Calculated properties

## Hf5MoFe4 intermetallic (P4/mmm), (110) face, 8.8 Å slab
HSE06 results
calculated band gap: 0.00 eV

## RuIr4 intermetallic (R-3m), (10-11) face, 9.3 Å slab
HSE06 results
calculated band gap: 0.00 eV

## Ba2Sr3Pd intermetallic (Immm)
rMS-RPBEl results
calculated band gap: 0.00 eV

## Ag2GeTe3 (Cmc21)
SCAN+rVV10 results
calculated band gap: 0.16 eV
observed: Ag2GeTe3 (phase not stated): band gap 0.25 eV (existence of the compound disputed)

## Ba3Sr3BiSb2Cl3 (Cm)
HISS results
calculated band gap: 1.77 eV

## ordered Ga0.2Al0.8As0.2Sb0.8 (R3m), (11-20) face, 8.6 Å slab
r2SCAN+D3(BJ) results
calculated band gap: 1.07 eV

## palladium telluride PdTe5 (P2/m), (100) face, 20.3 Å slab
HSE06 results
calculated band gap: 0.00 eV

## Li2TiN2 (P-3m1), (11-20) surface, 9.1 Å film
GGA-PBEsol results
calculated band gap: 1.37 eV

## Y6Rh5Pd intermetallic (Cmmm), (010) face, 21.5 Å slab
r2SCAN+D3(BJ) results
calculated band gap: 0.00 eV

## ordered Sn0.5Ge0.5TeS (C2)
HSEsol results
calculated band gap: 1.11 eV

## LaCoIrGe2 (I-4m2), (100) surface, 4.1 Å film
HSE06 results
calculated band gap: 0.00 eV

## barium zinc titanium selenide BaZnTiSe4, (100) film, film thickness ~12 Å, plane indexed on the ordered lattice, Te replacing the outermost Se atoms
HISS results
calculated band gap: 2.55 eV

## MoWPt4Si6 (Pm)
HSE06 results
calculated band gap: 0.00 eV

## gold nickel antimonide AuNiSb (F-43m), (110) face, 6.4 Å slab
HSE06 results
calculated band gap: 0.00 eV

## BaYAg2 intermetallic (P4/mmm), (110) face, 10.6 Å slab
LDA results
calculated band gap: 0.00 eV

## magnesium cadmium chloride MgCd2Cl6 (C2/m), sheet, 3 ML
HSE06+D3 results
calculated band gap: 5.34 eV

## Pd2ZnIn intermetallic (Fm-3m), (110) face, 11.1 Å slab
HSE06 results
calculated band gap: 0.00 eV

## La2ZnCrO6 (R-3), (11-20) surface, 5.5 Å film
HSE06 results
calculated band gap: 3.11 eV

## AgSn intermetallic (I4/m), (100) face, 15.9 Å slab
HSE06 results
calculated band gap: 0.00 eV

## In2GaP2Sb (Cm)
HSE06 results
calculated band gap: 0.61 eV

## barium tin oxide BaSn2O3 (Imma), (001) face, 5.1 Å slab
HSE12 results
calculated band gap: 2.37 eV

## Np2Ni2In intermetallic (P4/mbm), (100) face, 3.5 Å slab
LDA+SOC results
remark: not the ground state
calculated band gap: 0.00 eV

## BaNb2O6 (Pbam), (100) surface, 9.1 Å film
HSE06 results
calculated band gap: 3.76 eV
observed: bulk BaNb2O6 (C2221): band gap 3.77 eV (powder, diffuse reflectance)

## TaTiV3Cu intermetallic (R3m)
r²SCAN results
calculated band gap: 0.00 eV

## AlHfNbO6 (P42nm)
HISS+SOC results
calculated band gap: 4.85 eV

## Mo3Ti2S5Se5 (Cm)
BEEF-vdW results
calculated band gap: 0.00 eV

## ordered Ga0.25Al0.75P0.75As0.25 (P3m1), (11-20) face, 9.7 Å slab
HSE06 results
calculated band gap: 2.36 eV

## La2PtPd2 (Immm)
HSE06 results
calculated band gap: 0.00 eV

## MnAl2 (Fddd), (010) surface, 9.8 Å film
LDA results
calculated band gap: 0.00 eV

## InGa4As5 (I-4m2), (100) surface, 8.1 Å film
HISS+SOC results
calculated band gap: 1.81 eV
observed: Ga0.8In0.2As (alloy, F-43m): band gap 1.13 eV (film, 300 K, direct, epitaxial single crystal on (100) GaAs, n = 1e17 to 1e18 cm-3, electroreflectance)

## LuMoO4Cl (P-1), (010) surface, 11.9 Å film
HSE06 results
calculated band gap: 4.16 eV

## HfPd3 intermetallic, (0001) film, thickness of about 12 Å, with substitution of the outermost Pd by Ag
HSE06 results
calculated band gap: 0.00 eV